formula & space group & system & experiment & theory & result \\
\hline
Sn$_3$Si$_4$Ge$_7$ & Cm & - & - & GGA-PBEsol & lattice constant a 17.79 Å; lattice constant b 4.089 Å; lattice constant c 10.03 Å; density 4.794 g/cm³; mean distance to the nearest neighbour 2.447 Å; β of the conventional cell 111.9 ° \\
HfZrO4 & Pmmn & +1% uniaxial strain along [100] & - & DFT-LDA & lattice constant a 3.580 Å; lattice constant b 3.525 Å; lattice constant c 10.18 Å; density 8.628 g/cm³; mean distance to the nearest neighbour 2.063 Å; shortest distance from Zr to its first shell of neighbours 2.064 Å \\
Li$_2$CdSnS$_4$ & Pmn2$_1$ & - & a = 7.955, b = 6.968, c = 6.489 Å (296 K, diffraction, on the paper's own axes) & r2SCAN meta-GGA & lattice constant a 8.005 Å; lattice constant b 6.978 Å; lattice constant c 6.531 Å; density 3.398 g/cm³; mean distance to the nearest neighbour 2.422 Å; shortest distance from Li to its first shell of neighbours 2.408 Å \\
Ni$_3$Cu$_3$Sn$_2$ & R3m & under 3 GPa & - & r2SCAN meta-GGA & lattice constant a 4.185 Å; lattice constant c 20.60 Å; density 9.632 g/cm³; mean distance to the nearest neighbour 2.541 Å \\
8H-ZnS & P63mc & +1.5% uniaxial strain along [0001] & unstrained ZnS (8H, P63mc): a = 3.82, c = 24.96 Å; unstrained ZnS (wurtzite, P63mc): density = 4.0859 g/cm³ (298 K, X-ray diffraction) & GGA-PBE & lattice constant a 3.833 Å; lattice constant c 25.52 Å; density 3.986 g/cm³; mean distance to the nearest neighbour 2.359 Å; shortest distance from S to its first shell of neighbours 2.359 Å; longest distance from S to its first shell of neighbours 2.376 Å \\
Ba$_3$MnVO$_7$ & I4mm & - & - & PBE+U & lattice constant a 4.038 Å; lattice constant c 21.10 Å \\
ordered Ga$_{0.5}$Al$_{0.5}$N & P4/mmm & - & - & GGA-PBEsol & lattice constant a 2.927 Å; lattice constant c 4.143 Å; density 5.834 g/cm³; mean distance to the nearest neighbour 2.070 Å; shortest distance from N to its first shell of neighbours 2.070 Å; longest distance from N to its first shell of neighbours 2.071 Å \\
Bi$_2$SbTe$_3$ & P3m1 & (0001) in-plane biaxial strain of -2% & - & PBE+D3(BJ) & lattice constant a 4.292 Å; lattice constant c 24.19 Å; density 7.939 g/cm³; mean distance to the nearest neighbour 3.058 Å; shortest distance from Bi to its first shell of neighbours 3.038 Å; longest distance from Bi to its first shell of neighbours 3.470 Å \\
rock-salt lead telluride & - & under 0.5 GPa & PbTe (Fm-3m) at ambient pressure: a = 6.46 Å (single crystal, 300 K), density = 8.16 g/cm³ (300 K) & GGA-PBEsol & lattice constant a 6.419 Å; density 8.408 g/cm³; mean distance to the nearest neighbour 3.210 Å; shortest distance from Pb to its first shell of neighbours 3.210 Å; longest distance from Pb to its first shell of neighbours 3.210 Å; change in volume -1.100 % \\
TiBi$_2$AlO$_6$ & R-3 & (0001) in-plane biaxial strain of +2.4% & - & GGA-PBEsol & lattice constant a 5.674 Å; lattice constant c 12.67 Å; density 8.306 g/cm³; mean distance to the nearest neighbour 2.052 Å; shortest distance from Ti to its first shell of neighbours 2.043 Å; longest distance from Ti to its first shell of neighbours 2.043 Å \\
ordered Cd$_{0.5}$Zn$_{0.5}$S$_{0.5}$Se$_{0.5}$ & Pmm2 & - & - & GGA-PBEsol & lattice constant a 4.003 Å; lattice constant b 4.054 Å; lattice constant c 5.787 Å; density 5.107 g/cm³; mean distance to the nearest neighbour 2.420 Å; shortest distance from Se to its first shell of neighbours 2.443 Å \\
InGaNAs & P3m1 & (11-20) in-plane biaxial strain of -1% & - & r2SCAN meta-GGA & lattice constant a 3.746 Å; lattice constant c 6.118 Å; density 6.056 g/cm³; mean distance to the nearest neighbour 2.128 Å; shortest distance from As to its first shell of neighbours 2.373 Å; longest distance from As to its first shell of neighbours 2.622 Å \\
copper indium oxide (CuInO$_2$) & P4mm & under 1.5 GPa & - & GGA-PBE & lattice constant a 3.974 Å; lattice constant c 3.187 Å; density 6.942 g/cm³; mean distance to the nearest neighbour 2.070 Å; shortest distance from Cu to its first shell of neighbours 1.999 Å; longest distance from Cu to its first shell of neighbours 1.999 Å \\
TaVO5 & Pm & at 4.5 GPa & - & GGA-PBEsol & lattice constant a 3.729 Å; lattice constant b 3.589 Å; lattice constant c 6.235 Å; density 6.287 g/cm³; mean distance to the nearest neighbour 1.815 Å; shortest distance from O to its first shell of neighbours 1.680 Å \\
Li$_2$FeV$_3$O$_8$ & Cmc2$_1$ & - & - & PBE+U & lattice constant a 5.979 Å; lattice constant b 10.14 Å; lattice constant c 9.601 Å \\
LaYN2 & C2/m & - & - & GGA-PBE & lattice constant a 11.97 Å; lattice constant b 3.606 Å; lattice constant c 6.305 Å; density 6.349 g/cm³; mean distance to the nearest neighbour 2.481 Å \\
monoclinic lithium sulfate & - & - & a = 8.474 Å (diffraction, on the paper's own axes), density = 2221 kg/m³ (monoclinic, 298 K) & GGA-PBE & lattice constant a 8.534 Å; lattice constant b 5.009 Å; lattice constant c 8.348 Å; density 2.148 g/cm³; mean distance to the nearest neighbour 1.619 Å; β of the conventional cell 107.7 ° \\
ordered SnSe$_{0.5}$Te$_{0.5}$ & Amm2 & - & - & rev-vdW-DF2 & lattice constant a 4.444 Å; lattice constant b 4.394 Å; lattice constant c 12.09 Å; density 6.247 g/cm³; mean distance to the nearest neighbour 2.838 Å; shortest distance from Te to its first shell of neighbours 2.951 Å \\
GeSi$_2$O$_6$ & C2 & uniaxial [010] strain of +1.5% & - & GGA-PBE & lattice constant a 8.791 Å; lattice constant b 5.079 Å; lattice constant c 5.564 Å; density 3.005 g/cm³; mean distance to the nearest neighbour 1.645 Å; shortest distance from O to its first shell of neighbours 1.628 Å \\
BaZrO$_2$Se & P4/mmm & - & - & GGA-PBEsol & lattice constant a 4.266 Å; lattice constant c 5.298 Å; density 5.847 g/cm³; mean distance to the nearest neighbour 2.413 Å \\
ordered ZnS$_{0.5}$Se$_{0.5}$ & P3m1 & - & - & GGA-PBEsol & lattice constant a 3.881 Å; lattice constant c 6.380 Å; density 4.825 g/cm³; mean distance to the nearest neighbour 2.352 Å \\
RuNiAl$_2$ & P4/mmm & - & - & GGA-PBE & lattice constant a 3.003 Å; lattice constant c 5.720 Å; density 6.878 g/cm³; mean distance to the nearest neighbour 2.560 Å \\
CsBaNiO$_3$ & Cmce & - & - & PBE+U & lattice constant a 5.922 Å; lattice constant b 12.02 Å; lattice constant c 12.98 Å \\
HfTaO$_4$ & I-4m2 & under 12 GPa & - & GGA-PBEsol & lattice constant a 3.999 Å; lattice constant c 9.040 Å; density 9.725 g/cm³; mean distance to the nearest neighbour 2.008 Å; mean distance from the Hf site to its 6 nearest neighbours 2.050 Å \\
Sn$_2$CuO$_3$ & Cmm2 & - & - & PBE+D3(BJ) & lattice constant a 5.421 Å; lattice constant b 16.26 Å; lattice constant c 4.502 Å; density 5.842 g/cm³; mean distance to the nearest neighbour 2.048 Å \\
Cu2InGaSe4 & I-4 & - & - & GGA-PBE & lattice constant a 5.772 Å; lattice constant c 11.56 Å; density 5.411 g/cm³; mean distance to the nearest neighbour 2.469 Å \\
ordered Hg$_{0.5}$Zn$_{0.5}$Se$_{0.5}$Te$_{0.5}$ & R3m & uniaxial [11-20] strain of +2% & - & GGA-PBE & lattice constant a 4.395 Å; lattice constant c 21.36 Å; density 6.498 g/cm³; mean distance to the nearest neighbour 2.587 Å; shortest distance from Te to its first shell of neighbours 2.684 Å; longest distance from Te to its first shell of neighbours 2.847 Å \\
ZrMn$_4$P$_2$ & P4$_2$/mnm & - & - & GGA-PBE & lattice constant a 6.865 Å; lattice constant c 3.651 Å \\
SnPbGe2Se4 & Pm & +2.25% biaxial strain in the (001) plane & - & rVV10 & lattice constant a 4.625 Å; lattice constant b 4.242 Å; lattice constant c 11.52 Å; density 5.782 g/cm³; mean distance to the nearest neighbour 2.726 Å; shortest distance from Se to its first shell of neighbours 2.579 Å \\
KLi3GeO4 & P-1 & - & - & GGA-PBEsol & lattice constant a 5.481 Å; lattice constant b 5.983 Å; lattice constant c 6.714 Å; density 3.243 g/cm³; mean distance to the nearest neighbour 1.925 Å; shortest distance from Ge to its first shell of neighbours 1.766 Å \\
La11Fe4In9 & Cmmm & - & - & GGA-PBE & lattice constant a 15.12 Å; lattice constant b 22.52 Å; lattice constant c 3.884 Å \\
ordered Ga$_{0.5}$Al$_{2.5}$N$_2$As & P3m1 & (0001) in-plane biaxial strain of +1.5% & - & GGA-PBE & lattice constant a 3.450 Å; lattice constant c 17.06 Å; density 3.875 g/cm³; mean distance to the nearest neighbour 2.014 Å; shortest distance from As to its first shell of neighbours 2.334 Å; longest distance from As to its first shell of neighbours 2.496 Å \\